Calculated properties

Q: What does AM05 give for TiNiSi$_2$ in Pmn2$_1$?
A: The density of states within about 0.2 eV of the Fermi level is 0.348 states/eV per atom.

Q: What does PBE+U give for Ba$_2$InCoO$_5$ in Imma?
A: The formation energy is -2.34 eV/atom.

Q: What does LDA give for BiSbSTe2 in R3m?
A: The formation energy is -0.26 eV/atom.

Task: estimate the revPBE+D3(BJ) result for AlN in Fm-3m.
Answer: volume 8.0 Å³/atom
When AlN (P63mc) is measured, the volume is 10.43 Å³/atom (diffraction).

Task: estimate the r2SCAN result for FePt in Pm-3m (remark: not the ground state).
Answer: volume 14.2 Å³/atom
In the lab, FePt (P4/mmm) shows a volume of 13.80 Å³/atom (diffraction).

Q: What does PBE give for ordered Sn$_{0.5}$Si$_{0.5}$O$_2$ in F222 (-3% biaxial strain parallel to (001), zero out-of-plane strain)?
A: The energy relative to the unstrained cell is 15.18 meV/atom and the mean in-plane stress, positive in tension is -4.373 GPa.

Q: What does HSE06@PBE give for a two-dimensional structure of GaTe (+1.5% in-plane uniaxial strain perpendicular to the shortest lattice vector)?
A: The ionization energy is 5.63 eV.

Q: What does PBE give for ordered WGe$_{0.5}$Si$_{1.5}$ in Imma (P = 6 GPa)?
A: The density of states within about 0.4 eV of the Fermi level is 0.161 states/eV per atom.

Q: What does PBE give for a sheet of MoSTe?
A: The theoretical band gap is 1.02 eV.

Q: What does PBE give for a sheet of SnO?
A: The ionization energy is 5.39 eV.

Task: estimate the MACE-MPA-0 (machine-learned potential) result for Hf$_5$N$_5$O$_2$ in C2/m (under uniaxial strain of -1.5% in the [010] direction).
Answer: energy relative to the unstrained cell 3.421 meV/atom and uniaxial stress, positive in tension -6.356 GPa

Q: What does PBE give for PbSi in Pm-3m?
A: The density is 8.114 g/cm³, the mean distance to the nearest neighbour is 3.151 Å, the lattice constant a is 3.638 Å and the shortest distance from Pb to another atom is 3.151 Å.

Q: What does PBE+U give for TiO$_2$ in P3$_1$21 (under uniaxial strain of -0.5% in the [11-20] direction)?
A: The mean electron effective mass is 1.44 m_e.
As measured, unstrained TiO2 (anatase, I41/amd) has an electron mass of 1 m_e (single crystal).

Task: estimate the PBE result for Hf$_3$N$_2$ in R3m.
Answer: density 13.38 g/cm³, mean distance to the nearest neighbour 2.254 Å, lattice constant a 3.189 Å, lattice constant c 23.82 Å and mean distance from the Hf site to its first shell of neighbours 2.272 Å

Q: What does PBE give for L12 Ni3Fe in Pm-3m?
A: The net magnetic moment is 1.20 μB/atom.
As measured, it has a saturation moment per atom of 1.2 μB (Cu3Au type, 0 K, ordered state).

Task: estimate the PBE+D3(BJ) result for ZrTe$_2$ in P6$_3$/mmc.
Answer: energy relative to the octahedral (1T) structure 123.1 meV/atom

Q: What does PET-MAD-S 1.6 (machine-learned potential) give for pyrite-type OsS$_2$?
A: The bulk modulus is 177 GPa.

Task: estimate the PBE result for HfVO$_4$ in P2$_1$/c (remark: doubtful).
Answer: density of states within about 0.4 eV of the Fermi level 0.423 states/eV per atom and spin polarisation near the Fermi level 99.22 %

Q: What does PBE give for ZnGeO$_3$ ilmenite?
A: The shear modulus (Hill average) is 46.96 GPa, the Young's modulus (Hill average) is 128.5 GPa, the elastic constant C11 is 324.1 GPa, the elastic constant C12 is 142.2 GPa and the elastic constant C13 is 82.40 GPa.

Q: What does PBE give for Cd2BiAsS6 in P-31c (remark: doubtful: the gap is so narrow that the bands may be inverted)?
A: The hole mass (harmonic mean over directions) is 0.792 m_e.

Q: What does GLLB-SC give for ordered GaSe$_{0.75}$S$_{0.25}$ in P-6m2?
A: The mean electron effective mass is 0.21 m_e.

Q: What does PBEsol give for Mg$_2$Cu in Fddd (under uniaxial strain of -2% in the [010] direction)?
A: The density of states within about 0.4 eV of the Fermi level is 0.323 states/eV per atom, the energy relative to the unstrained cell is 2.005 meV/atom and the uniaxial stress, positive in tension is -1.818 GPa.

Task: estimate the LDA result for orthorhombic MgGeN$_2$ in Pna2$_1$.
Answer: volume 11.5 Å³/atom

Task: estimate the LDA result for cubic antiperovskite Na$_3$OCl ((001)-plane biaxial strain: +1%).
Answer: energy relative to the unstrained cell 0.970 meV/atom and mean in-plane stress, positive in tension 0.961 GPa